DFT-LDA run on tetragonal zirconium(IV) oxide (space group #137) finished: ε(0) = 39.9; vs measured: static permittivity = 26 (tetragonal, ceramic, 298 K, at 100 kHz)
GGA-PBEsol run on trigonal Sr3O2Se (space group #164) finished: ε(0) = 19.9
GGA-PBE run on matlockite-type SrFCl (space group P4/nmm) finished: ε(0) = 10.0; vs measured: static permittivity = 8.2 (in the basal plane)
GGA-PBEsol run on rhombohedral ordered Ge1.5Si1.5N4 (space group #166) finished: ε(0) = 13.3